DFT results

1. Sn4NiPd (P4/mmm, #123): vdW-DF-cx average DOS within approximately ±0.4 eV of the Fermi level 0.416 states/eV per atom
2. chalcopyrite zinc tin antimonide: PBEsol C44 30.35 GPa, ν_H 0.285, polycrystalline longitudinal elastic wave velocity v_l 3.714 km/s, shear sound speed (polycrystalline) 2.035 km/s, elastic Debye temperature θ_D 214.9 K [lab value: longitudinal speed of sound = 4.03 km/s (corrected for porosity, at room temperature, by ultrasonic pulse echo, on a sintered polycrystal of 85% density), transverse speed of sound = 2.302 km/s (polycrystal, 295 K, ultrasonic pulse echo), Debye temperature = 243 K (polycrystal, from elastic constants, from pulse-echo speeds of sound extrapolated to zero porosity)]